Calculated properties

BaRh$_2$Sb$_2$ [P4/nmm, tetragonal] (nonmagnetic calculation) was studied in r2SCAN, where its volume equals 23.2 Å³ per atom.

Within r2SCAN+rVV10, Y$_3$BiS$_6$ [C2/m, monoclinic] is found to have a volume of 26.0 Å³ per atom.

Within r2SCAN, CaIr$_2$P$_2$ [P3$_2$21, trigonal] is found to have a volume of 17.8 Å³ per atom. As measured, it has a volume of 17.74 Å³/atom (diffraction).

Li$_3$Mn$_4$O$_8$ [R$\bar{3}$m, rhombohedral] was studied in r2SCAN+U, where its volume equals 9.5 Å³ per atom.